Calculated properties

Formula & Space group & System & Theory & Calculated band gap E_g [eV] & lab value \\
\hline
ScPt2Zn & I4/mmm & -2.25% uniaxial strain along [100] & DFT (LDA) & 0.00 & - \\
MgMoN2 & P63/mmc & +1.6% uniaxial strain along [11-20] & DD-r²SCANH & 1.13 & - \\
Zr₆NiIn₂ & No. 189 & - & HSE12 & 0.00 & - \\
IrGa₂ & No. 225 & - & DFT (r2SCAN) & 0.00 & - \\
Mg₂PbSiSb₄ & No. 82 & +1.6% (001) biaxial strain, out-of-plane dimension fixed & DFT-PBEsol & 0.18 & - \\
VPbO₂ & No. 166 & -2% strain applied along the [11-20] axis & DFT (r2SCAN) & 0.00 & - \\
CaNi₃B & No. 99 & - & HSEsol & 0.00 & - \\
Ru₂Ni & No. 164 & biaxially strained by +2.4% in the (0001) plane & DFT (r2SCAN) & 0.00 & - \\
La4S2TeSeH4 & C2/m & +2.4% biaxial strain in the (001) plane, other dimensions held & TPSSh & 2.66 & - \\
GeP & No. 166 & - & sX-LDA & 0.00 & GeP (C2/m): band gap = 0.9 eV \\
CsKMg₂As₂ & No. 99 & - & hybrid DFT (HSE06) & 1.72 & - \\
RbLiCd₃O₄ & No. 8 & - & mTASK & 2.24 & - \\